{"formula": "KFeF4", "sg": "Cmcm", "xc": "PBE+U", "largest on-site spin moment [μ_B]": 4.410}
{"formula": "3C-GeC", "xc": "DFT (r2SCAN)", "bulk elastic modulus [GPa]": 188}
{"formula": "BiLiO3", "sg": "R-3c", "xc": "DFT-PBEsol", "remark": "without LO-TO splitting", "highest optical phonon frequency at Γ [cm-1]": 621}
{"formula": "K4PCl", "sg": "R-3m", "xc": "DFT (LDA)", "remark": "doubtful: it relaxed to a cell whose proportions differ from the given one's by over 8%", "lowest optical phonon frequency at Γ (imaginary shown as negative) [cm-1]": 62.29}
{"formula": "Ge2Sb2Se2Te3", "sg": "Cm", "case": "-2.4% biaxial strain in the (001) plane", "xc": "DFT-PBEsol", "length of lattice vector a [Å]": 12.75, "lattice parameter b [Å]": 5.698, "lattice parameter c [Å]": 9.147, "crystal density [g cm⁻³]": 6.360, "mean nearest-neighbour (NN) spacing [Å]": 2.721, "d_min(Sb–first shell) [Å]": 2.814}
{"formula": "ordered Mg0.2Zn0.8O", "sg": "R-3m", "case": "-1.5% biaxial strain in the (0001) plane", "xc": "DFT (r2SCAN)", "length of lattice vector a [Å]": 2.969, "lattice parameter c [Å]": 37.29, "crystal density [g cm⁻³]": 6.402, "mean nearest-neighbour (NN) spacing [Å]": 2.112, "d_min(Zn–first shell) [Å]": 2.123, "longest Zn bond length in the first coordination shell [Å]": 2.133}
{"formula": "ordered Hf0.5Zr0.5SiO4", "sg": "I-4m2", "case": "at 6 GPa", "xc": "HSE06@PBE", "computed bandgap energy [eV]": 7.11}
{"formula": "InCoNb2S2", "sg": "Pm", "case": "-1.5% biaxial strain in the (001) plane", "xc": "DFT (LDA)", "N(E) within ~0.2 eV of E_F [states/eV per atom]": 0.548}
{"formula": "cubic BaZrO3", "sg": "Pm-3m", "case": "at 9 GPa", "xc": "DFT-PBEsol", "remark": "doubtful", "harmonic mean of the directional hole effective masses [m_e]": 1.185}
{"formula": "InAuK2Br6", "sg": "Fm-3m", "xc": "WC", "computed bandgap energy [eV]": 0.00}
{"formula": "Al3Co6TaTi2", "sg": "Pmm2", "case": "+0.5% biaxial strain in the (001) plane", "xc": "MACE-MPA-0 (machine-learned potential)", "cell volume per atom [A^3/atom]": 12.8}
{"formula": "Mg2Ca", "sg": "P6_3/mmc", "xc": "revPBE", "bulk elastic modulus [GPa]": 29, "lab value": "bulk modulus = 31.5 GPa (single crystal, Hill average of measured single-crystal elastic constants)"}